DFT results

compound & symmetry & case & functional & volume [Å³/atom] & measured \\
\hline
Ta3NbRu4 & Pmmm & at 6 GPa & DFT-PBEsol & 15.2 & - \\
tetragonal Ga$_{3}$SbS$_{4}$ & I4/mmm & - & DFT-PBE & 20.3 & - \\
trigonal Sn$_{3}$Ge$_{5}$ & P3m1 & - & PET-OMat-S+D3(BJ) (machine-learned potential) & 27.6 & - \\
hexagonal Cd$_{2}$SeTe & P$\bar{6}$m2 & - & PET-MAD-S 1.6 (machine-learned potential) & 25.8 & - \\
pyrite iridium oxide & - & - & PW91 & 9.9 & IrO2 (P42/mnm): volume 10.68 Å³/atom (diffraction) \\
NiPtF6 & R-3 & - & DFT-PBEsol & 11.8 & volume 12.00 Å³/atom (diffraction) \\
tetragonal Al$_{4}$Eu & I4/mmm & - & SevenNet-l3i5 (machine-learned potential) & 21.4 & - \\
Mg2AsBr & R3m & at 6 GPa & DFT-PBE & 24.8 & - \\
monoclinic Al$_{4}$W & Cm & +1% biaxial strain in the (010) plane & DFT-PBE & 16.4 & - \\
trigonal Al$_{2}$Ti$_{4}$CN & P$\bar{3}$m1 & - & DFT-PBEsol & 13.3 & - \\
trigonal SnVS$_{4}$ & P3m1 & - & PET-OMat-S+D3(BJ) (machine-learned potential) & 19.9 & - \\
monoclinic PtVS$_{4}$ & P2/m & - & PBE+D3(BJ) & 17.4 & - \\
smithsonite (zinc carbonate) & - & at 5 GPa & DFT-PBEsol & 9.0 & ZnCO3 (R-3c) at ambient pressure: volume 9.39 Å³/atom (diffraction) \\
delafossite AgInO2 & R-3m & - & PET-OMat-S+D3(BJ) (machine-learned potential) & 15.0 & volume 14.63 Å³/atom (diffraction) \\
Al6N3P2As & P3m1 & - & DFT (LDA) & 14.9 & - \\
cubic Cr$_{4}$AlCuS$_{8}$ & F$\bar{4}$3m & at 9 GPa & SevenNet-0 (machine-learned potential) & 16.2 & - \\